Calculated properties

cubic perovskite BaSiO3
functional: r2SCAN
formation energy: -2.72 eV/atom
experiment: BaSiO3 (P212121): formation enthalpy -1623 kJ/mol (tabulated standard value)

CoCu2TeO6 (space group I212121, orthorhombic)
functional: r2SCAN+U+rVV10
formation energy: -1.08 eV/atom

K4P2O7 (space group P63/mmc)
functional: r2SCAN
formation energy: -2.43 eV/atom
experiment: K4P2O7 (phase not stated): formation enthalpy -3202 kJ/mol

Nb3W2Mo4 (space group P-3m1)
functional: r2SCAN
formation energy: -0.11 eV/atom

BiInO4 (space group Cmmm)
functional: r2SCAN
formation energy: -1.30 eV/atom

Dy-Y-Ir compound Dy2Y2Ir3 (space group I213, cubic)
functional: r2SCAN
formation energy: -0.81 eV/atom

YAl7N8 (yttrium aluminum nitride) (space group Cm, monoclinic)
functional: r2SCAN
formation energy: -1.53 eV/atom

Th4CdGa3 (space group Imm2)
functional: r2SCAN
formation energy: -0.44 eV/atom

Ba-Al compound Ba2Al (space group C2/m, monoclinic)
functional: r2SCAN+rVV10
formation energy: -0.14 eV/atom

Cu-Al compound Cu2Al (space group Cmcm, orthorhombic)
functional: r2SCAN
formation energy: -0.23 eV/atom
experiment: Cu2Al (γ): formation enthalpy -68.9 kJ/mol

CrB-type AlHf
functional: r2SCAN
formation energy: -0.46 eV/atom
experiment: formation enthalpy -79.79 kJ/mol (direct synthesis calorimetry)

CuCdAlS3 (copper cadmium aluminum sulfide) (space group C2221, orthorhombic)
functional: r2SCAN
formation energy: -0.90 eV/atom

SrZn2As2 (space group P-3m1)
functional: r2SCAN
formation energy: -0.81 eV/atom

Y-Ru-Cd compound Y4RuCd (space group F-43m, cubic)
functional: r2SCAN
formation energy: -0.33 eV/atom

NaNbO2 (sodium niobium oxide) (space group P63/mmc, hexagonal)
functional: r2SCAN
formation energy: -2.47 eV/atom

Sc-Ni compound ScNi2 (space group Fd-3m, cubic)
functional: r2SCAN
formation energy: -0.49 eV/atom
experiment: formation enthalpy -0.446 eV per atom (give or take 0.024, by direct synthesis calorimetry)

Sc3PS2 (space group Immm)
functional: r2SCAN
formation energy: -2.02 eV/atom

Pr4AsS3 (space group R-3m, rhombohedral), no spin
functional: r2SCAN
formation energy: -2.19 eV/atom

pyrophanite (TiMnO3)
functional: r2SCAN+U
formation energy: -2.84 eV/atom
experiment: formation enthalpy -1358 kJ/mol (trigonal, 298 K)

AcTaO4 (space group Cmc21)
functional: HSE06
formation energy: -3.36 eV/atom

Sr3Mg4Ge4 (strontium magnesium germanide) (space group Immm, orthorhombic)
functional: r2SCAN+rVV10
formation energy: -0.59 eV/atom

NaGaP (sodium gallium phosphide) (space group C2/m, monoclinic)
functional: HSE06
formation energy: -0.46 eV/atom

Zn2Al2S5 (space group P21)
functional: HSE06
formation energy: -1.11 eV/atom

Ti-Fe-Al compound TiFe6Al6 (space group Immm, orthorhombic)
functional: r2SCAN
formation energy: -0.29 eV/atom

La3ZnGaGe4 (space group Cm)
functional: r2SCAN
formation energy: -0.80 eV/atom

Y4GeTe3 (space group R-3m, rhombohedral)
functional: r2SCAN
formation energy: -1.48 eV/atom

CaY2BeO5 (space group Pnma)
functional: r2SCAN
formation energy: -3.43 eV/atom

ZrAs2 (zirconium arsenide) (space group Pnma, orthorhombic)
functional: r2SCAN
formation energy: -0.96 eV/atom

K2MgSnTe4 (potassium magnesium tin telluride) (space group I-42m, tetragonal)
functional: HSE06
formation energy: -0.87 eV/atom

Ti6VO12 (titanium vanadium oxide) (space group P1, triclinic)
functional: r2SCAN+U
formation energy: -3.13 eV/atom

B3 BeSe
functional: r2SCAN+rVV10
formation energy: -0.94 eV/atom

AgCuHgSiTe4 (space group I-4)
functional: r2SCAN
formation energy: -0.15 eV/atom